DFT results

We ran PBEsol on tetragonal Co4FePt3 (space group No. 139) (+2% biaxial strain in the (001) plane) and found that its atomic volume is 12.7 Å³/atom. We ran LDA on monoclinic W3MoTe8 (space group No. 6) (remark: doubtful: it includes the strain energy of another functional's geometry) and found that its formation energy per atom is -0.15 eV atom⁻¹. We ran optB88-vdW on tetragonal PbSrTiSnO6 (space group No. 123) and found that its calculated smallest direct gap is 2.385 eV. Experimentally, GeTe (R3m) has a longitudinal speed of sound of 2.98 km/s (polycrystal, 300 K, resonant ultrasound), a transverse speed of sound of 1.8 km/s (polycrystal, resonant ultrasound spectroscopy) and a Debye temperature of 166 K (calorimetric, from liquid-helium-range heat capacity). We ran PET-MAD-S 1.6 (machine-learned potential) on cubic GeTe (space group Fm-3m) and found that its isotropic aggregate VP is 3.986 km s⁻¹, its polycrystalline transverse sound velocity is 2.450 km s⁻¹ and its Debye temperature from elastic constants is 269.5 K. We ran PBE on BaSrTi2O6 (space group P4/mmm) and found that its atomic volume is 12.6 Å³/atom. When orthorhombic Nb3W2Mo2 (space group No. 42) is calculated with optB88-vdW, the DOS near EF (about ±0.2 eV) is 0.676 states/eV per atom. As measured, SrTiO3 (Pm-3m) has an electron mass of 1.8 mₑ (roughly, a density-of-states mass, at light doping, below 9 K, from the electronic specific heat, on Nb-doped single crystals). When orthorhombic strontium titanate (SrTiO3) (space group No. 74) (-2.4% biaxial strain in the (001) plane) is calculated with LDA, the electron effective mass m* is 0.57 m₀. We ran PBE on tetragonal Ga2AlAs2Bi (space group No. 119) (on the lattice of Ga2AlAs2Sb) and found that its incompressibility is 61 GPa. When monoclinic CoAuNi2Si4 (space group No. 6) (-1% biaxial strain in the (001) plane) is calculated with PBEsol, the DOS near EF (about ±0.2 eV) is 0.307 states/eV per atom, the energy difference ΔE with respect to the unstrained lattice is 2.250 meV atom⁻¹ and the mean in-plane normal stress in the tension-positive convention is -2.793 GPa. In the lab, Fe3Ge (Pm-3m) shows an ordered moment of 2.2 μB (for Fe, by magnetisation measurements). We ran PBEsol on L12 Fe3Ge and found that its DOS near EF (about ±0.2 eV) is 0.755 states/eV per atom, its mean magnitude of the group velocity on the Fermi surface is 2.401 10⁵ m/s, its highest spin magnetic moment among all atomic sites is 2.107 Bohr magnetons, its Drude ħω_p (rms average over x, y and z) is 3.612 eV and its orientation-averaged ρλ product is 11.09 10⁻¹⁶ Ω m². We ran r2SCAN on SnPb2SeTe2 (space group P-3m1) (+2.4% uniaxial strain along [11-20]) and found that its mean transverse normal strain is -0.712 %. We ran PBEsol on B20 NiSi (space group P213) (-1.2% biaxial strain in the (001) plane) and found that its DOS near EF (about ±0.2 eV) is 0.327 states/eV per atom, its energy difference ΔE with respect to the unstrained lattice is 1.837 meV atom⁻¹ and its mean in-plane normal stress in the tension-positive convention is -1.967 GPa. We ran r2SCAN on WSe3 (space group P4/nmm) (remark: doubtful: it includes the strain energy of another functional's geometry) and found that its formation energy per atom is 0.14 eV atom⁻¹. When MnCoC2O6 (space group R-3) is calculated with PBEsol, the calculated Eg is 0.00 eV. We ran CHGNet 0.3.0+D3(BJ) (machine-learned potential) on GaAl2N3 (space group P3m1) (on the lattice of ScAl2N3) and found that its lowest optical phonon frequency at Γ (imaginary shown as negative) is 116.9 1/cm. When monoclinic ZrVSe4 (space group No. 7) (+1.6% biaxial strain in the (001) plane, other dimensions held) is calculated with PBEsol, the DOS near EF (about ±0.4 eV) is 0.378 states/eV per atom, the spin polarisation in the vicinity of the Fermi level is 72.94 %, the highest spin magnetic moment among all atomic sites is 1.282 Bohr magnetons, the energy difference ΔE with respect to the unstrained lattice is 5.351 meV atom⁻¹ and the mean in-plane normal stress in the tension-positive convention is 2.508 GPa. We ran PBE on 2H-CuGaO2 (space group P63/mmc) and found that its lowest optical phonon frequency at Γ (imaginary shown as negative) is 47.89 1/cm. When SnHf3Se2Te6 (space group P3m1) is calculated with vdW-DF2 (remark: doubtful: it includes the strain energy of another functional's geometry), the formation energy per atom is -0.45 eV atom⁻¹. We ran r2SCAN on orthorhombic Mn2SeSO8 (space group No. 38) (spins ferromagnetic) and found that its a is 6.783 Å, its lattice constant b is 5.443 Å, its unit-cell parameter c is 8.167 Å, its theoretical density is 3.843 g cm⁻³ and its mean nearest-neighbour (NN) spacing is 1.650 Å. We ran PBE on rhombohedral gallium bismuthide (GaBi) (space group No. 166) and found that its theoretical density is 8.592 g cm⁻³, its mean nearest-neighbour (NN) spacing is 3.257 Å, its a is 3.484 Å, its unit-cell parameter c is 15.37 Å and its shortest Bi–X distance (X any atom) is 3.257 Å. Experimentally, unstrained CdS (hexagonal, P63mc) has a shear modulus of 15 GPa (polycrystal, 293 K) and a Young's modulus of 42 GPa (293 K, polycrystal average from single-crystal data). When cubic cadmium sulfide (CdS) (space group No. 216) (on the lattice of CdSe) is calculated with LDA, the Hill shear modulus is 19.70 GPa, the isotropic Young's modulus in the Voigt–Reuss–Hill (VRH) scheme is 50.45 GPa, the single-crystal elastic constant C11 is 54.35 GPa, the single-crystal elastic constant C12 is 30.19 GPa and the single-crystal elastic constant C44 is 27.36 GPa. When tetragonal Ba3Zr2TiO9 (space group No. 123) (+1% uniaxial strain along [110], other dimensions held) is calculated with MACE-MPA-0 (machine-learned potential), the energy difference ΔE with respect to the unstrained lattice is 1.226 meV atom⁻¹ and the uniaxial stress σ (positive in tension) is 2.651 GPa. When orthorhombic Pb2SnTiO6 (space group No. 44) is calculated with LDA+U, the atomic volume is 12.8 Å³/atom. When trigonal indium antimonate (InSbO4) (space group No. 152) is calculated with MACE-MPA-0 (machine-learned potential), the atomic volume is 19.0 Å³/atom. We ran PET-OMat-S (machine-learned potential) on monoclinic Ru3MnO8 (space group No. 12) (-1.5% biaxial strain in the (001) plane) and found that its energy difference ΔE with respect to the unstrained lattice is 4.078 meV atom⁻¹ and its mean in-plane normal stress in the tension-positive convention is -4.079 GPa. When CdHfO3 (space group Cm) is calculated with RPBE (remark: doubtful: it includes the strain energy of another functional's geometry), the formation energy per atom is -2.27 eV atom⁻¹. We ran PBEsol on Cr3Mn3Pt2 (space group P-6m2) and found that its DOS near EF (about ±0.2 eV) is 1.020 states/eV per atom. We ran PBEsol on Mn3ZnC (space group Pm-3m) (no spin) and found that its atomic volume is 10.4 Å³/atom. When orthorhombic Co3Ag (space group No. 47) (+1.5% biaxial strain in the (001) plane) is calculated with EAM (force field), the atomic volume is 13.0 Å³/atom. We ran PBEsol on monoclinic AgCrHfS4 (space group No. 10) (-0.8% uniaxial strain along [100]) and found that its longest center-to-vertex distance in the Hf coordination polyhedron is 2.508 Å and its mean transverse normal strain is 0.236 %. We ran PBEsol on trigonal Mo2SSe2Te (space group No. 156) (-0.75% biaxial strain in the (0001) plane) and found that its electron effective mass m* is 0.53 m₀. We ran HSE06@PBE on orthorhombic InGaAlP3 (space group No. 44) and found that its calculated Eg is 2.22 eV.